DFT results

| Crystal | Symmetry | Theory | V/N [A^3/atom] | observed |
|---|---|---|---|---|
| Co1 Ge2 Sm1 | Immm | r²SCAN | 18 | - |
| ordered Ge₀.₇₅Si₀.₂₅Nb₂Te₄ | P-1 | r2SCAN+rVV10 | 26 | - |
| In2 Na2 Ru8 Sn5 Ta3 | P4/mmm | r2SCAN+rVV10 | 18 | - |
| Hf1 Lu3 O12 V4 | P2₁/m | r²SCAN | 11 | - |
| Ag2SiTe3 | Imm2 | r2SCAN+rVV10 | 30 | - |
| H12 Ho2 O12 Ra1 Th1 | P-6 | r²SCAN | 10 | - |
| Ga3AlTe4 | P3m1 | r2SCAN+rVV10 | 31 | - |
| ordered SrSmGa₀.₇₅Al₀.₂₅O₄ | C2 | r²SCAN | 13 | - |
| As15 B1 In15 Sb1 | R3m | HSEsol | 27 | - |
| H1 Na1 O1 Sr1 | P4/nmm | r²SCAN | 16 | - |
| C1 Lu2 Y1 | P6₃mc | r2SCAN+D4 | 23 | - |
| Sb1 Sc1 | P6₃/mmc | r2SCAN+rVV10 | 26 | Sb1 Sc1 (Fm-3m): volume 24.87 Å³/atom (diffraction) |
| Ca1 Cu3 Ir1 Mg1 | R3m | r²SCAN | 16 | - |
| AgMgSiTe3 | P-31m | r2SCAN+rVV10 | 27 | - |
| Al1 Ir1 O8 V2 | C2/m | r2SCAN+U | 12 | - |
| Ba3 Se1 Si4 | Pnma | r²SCAN | 32 | - |
| B2 N4 Sr3 | Pm-3m | r2SCAN+rVV10 | 16 | - |
| Ba12 O20 Sr1 | R-3 | r²SCAN | 19 | - |
| Ge16 K10 Na8 O1 | P1 | HSE06 | 31 | - |
| F3 Hg1 Rb1 | Pnma | HSE06 | 19 | F3 Hg1 Rb1 (Pm-3m): volume 17.86 Å³/atom (diffraction) |
| Ba1 Ni1 O3 | R-3m | r2SCAN+U | 13 | Ba1 Ni1 O3 (P63mc): volume 13.20 Å³/atom (diffraction) |
| Pa3 Si1 | I4/mmm | r²SCAN | 22 | - |
| Ag1 La1 Te2 | P2₁/c | r2SCAN+rVV10 | 30 | - |
| Cu1 Li2 Nb1 S4 | P-42m | r²SCAN | 25 | - |
| Lu2WO6 | P2/c | r²SCAN | 12 | volume 11.96 Å³/atom (300 K, diffraction) |
| Cd3 O6 Sb2 | Pbam | r²SCAN | 19 | - |
| O10 Sc1 Si2 Sr2 Ta1 | P-1 | HSE06 | 13 | - |
| Ba4 O3 | R-3m | r2SCAN+rVV10 | 26 | - |
| Sn4TeSe7 | R3m | r2SCAN+rVV10 | 28 | - |
| H2 O4 Si1 Sr1 | Cc | r²SCAN | 11 | - |
| LiLa4Tl3 | Im-3m | r²SCAN | 31 | - |
| Bi1 In1 S5 Sr2 | Cmc2₁ | r2SCAN+rVV10 | 25 | - |